DFT results

Measurements on BeAlSiO4(OH) (P21/c) find a static permittivity of 6.64 (a mean over directions, by parallel-plate capacitance, on a single crystal). Within r2SCAN+rVV10, euclase (BeAlSiO4(OH)) is found to have a static permittivity of 6.
In experiments on Ba(Co0.5W0.5)O3 (alloy, Fm-3m), the static permittivity is 19 (ceramic, microwave frequency). Within revPBE, double perovskite Ba2CoWO6 is found to have a static permittivity of 36.
As measured, SrGa2S4 (Fddd) has a static permittivity of 14 (orthorhombic). SrGa2S4 (#70) was studied in r2SCAN+rVV10, where its static permittivity equals 9.
spinel CoCr2O4 was studied in r2SCAN+D3, with HSE06's ε∞ (remark: D3 may have made this false), where its static permittivity equals 10.
Experimentally, CsF (Fm-3m) has a static permittivity of 7.77 (NaCl structure, 200 K). rock-salt CsF (Fm-3m) was studied in PBE+D3, where its static permittivity equals 10.
As measured, CuCl (F-43m) has a static permittivity of 8.3 (zincblende, constant strain). Within r2SCAN+D4, zinc-blende CuCl (F-43m) is found to have a static permittivity of 7.
When Sr2YNbO6 (P21/c) is measured, the static permittivity is 32 (ceramic, microwave frequency). Sr2YNbO6 (#14) was studied in HSE06, where its static permittivity equals 32.
Experimentally, CdTe (F-43m) has a static permittivity of 10.2 (zincblende, 300 K). zinc-blende CdTe (#216) was studied in B3LYP, where its static permittivity equals 11.
In the lab, Ca4GdO(BO3)3 (Cm) shows a static permittivity of 9.4 (along a, capacitance at 100 kHz). Within r2SCAN+D4, with HSE06's ε∞, Ca4GdO(BO3)3 (Cm) is found to have a static permittivity of 10.
When BaZrS3 (Pnma) is measured, the static permittivity is 80 (distorted perovskite (GdFeO3 type), single crystal, impedance spectroscopy). perovskite BaZrS3 (#62) was studied in BLYP, where its static permittivity equals 274.
In the lab, KClO4 (Pnma) shows a static permittivity of 5.9 (orthorhombic). KClO4 (#62) was studied in HSE06+D3, where its static permittivity equals 6.
Within revPBE+D3, LiGdF4 (I41/a) is found to have a static permittivity of 9.
As measured, Sr3Ga3TaSi2O14 (P321) has a static permittivity of 17.9 (Ca3Ga2Ge4O14 type, single crystal, along c). Within r2SCAN+D4, langasite-type Sr3Ga3TaSi2O14 is found to have a static permittivity of 14.
Within B3LYP, RbTiO(AsO4) (Pna21) is found to have a static permittivity of 15.
When PbMoO4 (I41/a) is measured, the static permittivity is 34 (along a, 297.5 K). Within r2SCAN, wulfenite (PbMoO4) (#88) is found to have a static permittivity of 27.
LiZnPO4 (#9) was studied in LDA, where its static permittivity equals 6.
As measured, CaSnSiO5 (C2/c) has a static permittivity of 11.4 (polycrystal, microwave dielectric measurement). Within BLYP, malayaite (CaSnSiO5) is found to have a static permittivity of 19.
In experiments on BaWO4 (I41/a), the static permittivity is 8.4 (powder, microwave permittivity measurement). scheelite-type BaWO4 (#88) was studied in LDA, where its static permittivity equals 9.
Experiment gives Li2MoO4 (R-3) a static permittivity of 5.5 (ceramic, microwave frequency). phenacite-type Li2MoO4 was studied in r2SCANh, where its static permittivity equals 5.
When Sr2Nb2O7 (Cmc21) is measured, the static permittivity is 48 (at 10 kHz). Within PBE0, layered perovskite Sr2Nb2O7 (#36) is found to have a static permittivity of 55.
Measurements on GaS (P63/mmc) find a static permittivity of 8.63 (average over crystal directions). Within LDA, beta-GaS (#194) is found to have a static permittivity of 9.
When BeO (P63mc) is measured, the static permittivity is 6.7 (ceramic). Within r2SCANh, wurtzite BeO (P63mc) is found to have a static permittivity of 7.
Measurements on AgI (F-43m) find a static permittivity of 10 (sphalerite). zinc-blende AgI was studied in PBEsol, where its static permittivity equals 7.
Experiment gives SrGeO3 (Pm-3m) a static permittivity of 100 (perovskite, approximate, powder compact, capacitance at 100 kHz, decompressed high-pressure phase, far-IR reflectivity and capacitance). Within r2SCAN0, perovskite SrGeO3 is found to have a static permittivity of 18.